GGA-PBEsol predicts that monoclinic PtPdTe2SeS in Pm, monoclinic (1 + 1 superlattice) has a D(E) averaged from about 0.4 eV below to about 0.4 eV above E_F of 0.370 states/eV per atom.
GGA-PBE gives monoclinic Ag2Cu2NiPdSn2 in Pm, monoclinic (3 + 3 superlattice) a D(E) averaged from about 0.4 eV below to about 0.4 eV above E_F of 0.444 states/eV per atom.
DFT-LDA gives rhombohedral HgZnS2 in R3m, rhombohedral a formation energy of -0.6 eV atom⁻¹.
GGA-PBE predicts that Na2BiSbS3Te in Cm (3 + 3 superlattice) has a mean separation ⟨d⟩ between bismuth and its 6 closest neighbors of 2.940 Å and a mean separation ⟨d⟩ between antimony and its 6 closest neighbors of 2.871 Å.
PBE+D3 gives a two-dimensional crystal of SbGaSe2S (two layers, turned 180°, Se over S) (remark: doubtful: it includes the strain energy of another functional's geometry) a binding energy per unit area between the two layers of 0.210 J/m^2.
PET-OMat-S (machine-learned potential) gives trigonal PtNiCu in P3m1, trigonal a formation energy of 0.0 eV atom⁻¹.
PBE+D3(BJ) gives a sheet of InGaTe2 (two layers, parallel, Te over Te) (remark: doubtful) an electron affinity (EA) of 4.0 eV.
PET-OMat-S (machine-learned potential) predicts that orthorhombic NbWGe2Si2 in Cmmm, orthorhombic has a Voigt–Reuss–Hill shear modulus of 125.4 GPa, a modulus of elasticity (Hill average) of 301.7 GPa, a highest phonon frequency at q = 0 for the cell used in the calculation of 334.7 cm-1, a Poisson's ratio (Voigt–Reuss–Hill average) of 0.203, a polycrystalline longitudinal sound velocity of 6.192 km s⁻¹ and a v_t (polycrystal) of 3.780 km s⁻¹.
HSE06@PBE gives a two-dimensional crystal of WSSe (two layers, parallel, Se over S) (remark: doubtful) an electron affinity (EA) of 4.3 eV.
rigid-ion Morse (force field) gives B4 ZnO an average volume per atom of 12 Å³/atom. In the lab, it shows a volume of 11.90 Å³/atom (293 K, diffraction).
DFT-LDA gives CrFeN2 in P3m1 (remark: doubtful: it includes the strain energy of another functional's geometry) a formation energy of -0.5 eV atom⁻¹.
GGA-PBE predicts that HfZr in P-3m1 (2 + 2 superlattice) has a D(E) averaged from about 0.4 eV below to about 0.4 eV above E_F of 1.009 states/eV per atom, a direction-averaged ω_p of 3.820 eV, an intraband plasma energy for polarisation parallel to the basal plane of 3.848 eV, an intraband plasma frequency ω_p (E ∥ c) of 3.763 eV, a direction-averaged resistivity scaling figure of merit (ρ_0λ) of 14.98 10⁻¹⁶ Ω m² and an in-plane ρλ product of 15.56 10⁻¹⁶ Ω m².